First-principles data

| Crystal | Space group | System | Theory | Remark | Result | experiment |
|---|---|---|---|---|---|---|
| tetragonal CsMnO2 | I41/amd, No. 141 | - | r2SCAN+U | - | site magnetic moment (max.) 3.35 μB; saturation magnetic polarisation Js 0.58 T; Fermi-level spin polarization magnitude 100 %; min(E_non-FM) − EFM 110 meV per magnetic atom | - |
| Zn2HfSnW2O12 | Pnc2 | - | r2SCANh | - | calculated minimum direct band gap 4.58 eV; calculated band gap with SOC 4.53 eV; mass density 8.06 g/cc; energy relative to competing phases 22 meV atom⁻¹ | - |
| monoclinic AlNi4Si3 | Pm, No. 6 | (011) surface plane, no spin | r2SCAN | - | specific surface energy 1.7 J/m² | - |
| trigonal Fe5Mn4 | P-3m1, No. 164 | - | r2SCAN | - | total magnetic moment per atom 0.9 μB/atom | - |
| rhombohedral H2Si2CO3 | R3m, No. 160 | - | HSE06 | - | calculated minimum direct band gap 7.02 eV | - |
| monoclinic AgAu2P5Ti | P21/m, No. 11 | - | r2SCAN+rVV10 | - | total magnetic moment per atom 0.0 μB/atom | - |
| tetragonal NaO3Sb | I41, No. 80 | - | r2SCAN | - | mass density 4.03 g/cc; energy relative to competing phases 196 meV atom⁻¹; atomisation energy per atom 4.02 eV atom⁻¹ | NaO3Sb (brizziite, R-3): density = 4.95 g/cm³ (calculated from X-ray cell) |
| triclinic Cu3O5Zr | P-1, No. 2 | - | r2SCAN | - | calculated minimum direct band gap 0.88 eV | - |
| orthorhombic AlCoMn | Cmcm, No. 63 | (001) surface plane | r2SCAN | - | specific surface energy 2.1 J/m² | - |
| cubic Co8Si4Ti3Zn | Pm-3m, No. 221 | - | r2SCAN | - | formation energy from the elements -0.6 eV atom⁻¹ | - |
| tetragonal BeTe2Zn | I-42d, No. 122 | - | r2SCAN+rVV10 | - | formation energy from the elements -0.5 eV atom⁻¹ | - |
| tetragonal Sc4Si | P-421c, No. 114 | - | r2SCAN | - | volume 23 A^3/atom | - |
| triclinic CuHfO3 | P-1, No. 2 | - | r2SCAN | - | mass density 8.65 g/cc; energy relative to competing phases 58 meV atom⁻¹; atomisation energy per atom 6.29 eV atom⁻¹ | - |
| hexagonal CSi3Y5 | P63/mcm, No. 193 | - | r2SCAN+rVV10 | - | total magnetic moment per atom 0.0 μB/atom | - |
| tetragonal O4V3 | I41md, No. 109 | - | HSE06 | - | average altermagnetic splitting ⟨ΔE⟩ from HSE06 0.086 eV | - |
| Zn3Mn5O8 | R-3m | - | r2SCAN+U, by a search for non-collinear orders | - | net magnetic moment (non-collinear calculation) 0.00 μB per formula unit | - |
| triclinic Cu3O6V | P-1, No. 2 | - | r2SCAN+rVV10 | - | calculated minimum direct band gap 0.60 eV | - |
| orthorhombic B2NTi4 | Pmn21, No. 31 | - | r2SCAN | - | mass density 4.75 g/cc; energy relative to competing phases 14 meV atom⁻¹; atomisation energy per atom 6.25 eV atom⁻¹; density of states at the Fermi level 0.51 per eV per atom | - |
| monoclinic Cu2FeMg | Cm, No. 8 | - | r2SCAN | - | mass density 6.29 g/cc; energy relative to competing phases 48 meV atom⁻¹; atomisation energy per atom 3.59 eV atom⁻¹; density of states at the Fermi level 0.44 per eV per atom | - |
| triclinic La3N4Zr | P-1, No. 2 | - | r2SCAN | - | formation energy from the elements -1.6 eV atom⁻¹ | - |
| ilmenite-type AgO3Sb | - | - | r2SCAN | - | volume 14 A^3/atom | AgO3Sb (Fd-3m): volume = 13.44 Å³/atom (298 K, diffraction) |
| hexagonal Ag3Mg3Sc4 | P63/mmc, No. 194 | - | r2SCAN | - | mass density 4.52 g/cc; energy relative to competing phases 73 meV atom⁻¹; atomisation energy per atom 3.09 eV atom⁻¹; density of states at the Fermi level 0.99 per eV per atom | - |
| orthorhombic HfLa2O5 | Cmc21, No. 36 | - | r2SCAN | - | volume 14 A^3/atom | - |
| tetragonal Mn3MoSi4Sm2 | P-4m2, No. 115 | - | r2SCAN | - | bulk modulus B 102 GPa | - |
| orthorhombic PdRhSn | Pnma, No. 62 | (101) surface plane | r2SCAN | - | specific surface energy 1.4 J/m² | - |
| BAsO3Se | P21 | - | r2SCAN | - | calculated minimum direct band gap 2.26 eV | - |
| orthorhombic AgF5Fe2O | Pmma, No. 51 | (101) surface plane | r2SCAN+U | - | E_vac − E_VBM 6.9 eV | - |
| LiBa2BrO6 | Fm-3m | (111) surface | r2SCAN | may be polar | specific surface energy 0.8 J/m² | - |
| monoclinic BiCdFeO6Sr | Pc, No. 7 | - | DFT (r2SCAN) | - | r²SCAN bandgap before the G₀W₀ correction 0.64 eV | - |
| triclinic AlBi2O5 | P-1, No. 2 | - | r2SCAN+rVV10 | - | volume 13 A^3/atom | - |
| SnSb2Te | R-3m | - | r2SCAN+rVV10 | - | calculated energy band gap 0.0 eV | - |
| CsFeMoO5 | P21 | - | r2SCAN | - | formation energy from the elements -2.0 eV atom⁻¹ | - |